Calculated properties

With LDA, we obtain for Zr2CO in R-3m, rhombohedral (P = 7.5 GPa) a theoretical energy band gap of 0.00 eV.
With LDA, we obtain for CuGaO2 in P3m1 (+1% biaxial strain in the (0001) plane) a density of states within about 0.4 eV of the Fermi energy of 0.408 states/eV per atom and a largest atomic spin magnetic moment of 0.000 μ_B.
Calculations on Bi4Mn2CaSr in P4mm, tetragonal with PBEsol (remark: not the ground state) yield a spin polarisation in the vicinity of the Fermi level of -26.82 % and a largest atomic spin magnetic moment of 3.652 μ_B.
With r2SCAN, we obtain for face-centered cubic platinum a density of states within about 0.2 eV of the Fermi energy of 1.747 states/eV per atom and a mean magnitude of the group velocity on the Fermi surface of 4.292 10⁵ m/s.
Calculations on Pt2Co3Fe3 in Pmmm, orthorhombic (+0.75% axial strain in the [100] direction) with PBEsol (remark: doubtful) yield a strain averaged over the two transverse directions of -0.311 %.
Calculations on AlCo2La2 in P4/mbm, tetragonal with PBE yield a net magnetization of 0.05 μB/atom.
Calculations on Ti4MoN5 in R-3m (+1.5% uniaxial strain along [0001]) with PET-OMAD-S (machine-learned potential) yield a strain-induced change in total energy of 1.544 meV atom⁻¹ and an applied uniaxial stress (σ > 0 for tension) of 3.541 GPa.
With GFN1-xTB (tight binding), we obtain for MoSSe in P-6m2, hexagonal (remark: doubtful: it relaxed to a cell whose proportions differ from the given one's by over 8%) a harmonic average of the effective mass of holes over crystal directions of 1.459 m0.
Calculations on Sc2Ni3Ge5 in Ibam with PBE yield a formation enthalpy of -0.51 eV atom⁻¹.
With LAK, we obtain for LiAlS2 (lithium aluminum disulfide) in R3m, rhombohedral (remark: doubtful) a harmonic average of the effective mass of holes over crystal directions of 0.974 m0.
With PBE, we obtain for Ge2Si3 in R3m a unit-cell edge length a of 3.942 Å, a lattice parameter c of 48.27 Å, a crystal density of 3.521 g cm⁻³, an average nearest-neighbor distance of 2.398 Å, a smallest first-neighbour distance of germanium of 2.416 Å and a distance from Ge to its farthest first-shell neighbor of 2.483 Å.
Calculations on PbSb2O6-type strontium metaantimonate in P-31m, trigonal (-3% axial strain in the [0001] direction) with PBE+D3(BJ) (remark: doubtful) yield a harmonic average of the effective mass of holes over crystal directions of 3.549 m0.
Calculations on Li2TaNbO6 in Amm2 with PBE yield a distance from Li to its farthest first-shell neighbor of 2.056 Å.
In the lab, Ag2PbO2 (C2/c) shows a volume of 17.34 Å³/atom (diffraction). With MACE-MPA-0 (machine-learned potential), we obtain for Ag2PbO2 in I4_1/amd, tetragonal a mean atomic volume of 17.6 Å³/atom.
Calculations on matlockite-type BaFCl in P4/nmm, tetragonal with r2SCAN yield a conduction-band effective mass of 0.55 m0.
With PBEsol, we obtain for In6P4SbAs in C2, monoclinic (strained +5.4% in shear between [100] and [010]) a theoretical energy band gap of 0.00 eV.
Calculations on VBaSe3 in P6_3/mmc, hexagonal (spins antiparallel between neighbouring (0001) planes) with PBEsol (remark: doubtful: it includes the strain energy of another functional's geometry) yield an energy difference E − E_FM (reference initialized as FM) of 25.86 meV per V atom.
With AM05, we obtain for MnP-type nickel monosilicide (strained +6.75% in shear between [010] and [100]) a density of states within about 0.2 eV of the Fermi energy of 0.261 states/eV per atom, a strain-induced change in total energy of 24.17 meV atom⁻¹ and a shear stress τ of 9.737 GPa.
Experiment gives NaS (P-62m) a formation enthalpy of -1.043 eV/atom (298 K). Calculations on NaS (disodium disulfide) in P6_3/mmc, hexagonal with SevenNet-l3i5 (machine-learned potential) yield a formation enthalpy of -0.31 eV atom⁻¹.
With optB88-vdW, we obtain for Hf2ZrSe5Te in Cm (+3% biaxial strain in the (100) plane) a mean atomic volume of 27.6 Å³/atom.
With PBE+U, we obtain for CoMnF4 in P-4m2, tetragonal a mean atomic volume of 11.6 Å³/atom.
With PBE+U, we obtain for Na2ZnCrF7 in Imma a unit-cell edge length a of 7.323 Å, a b lattice parameter of 10.52 Å and a lattice parameter c of 7.591 Å.
With MACE-MPA-0 (machine-learned potential), we obtain for Co3IrSi4 in R3, rhombohedral (-3% (0001) biaxial strain) (remark: without LO-TO splitting) an ω_max(Γ) of 440 cm-1.
Calculations on CdMnZnS3 in Imm2 (-1.5% biaxial strain in the (001) plane) with PBE+U yield a net magnetization of 0.00 μB/atom.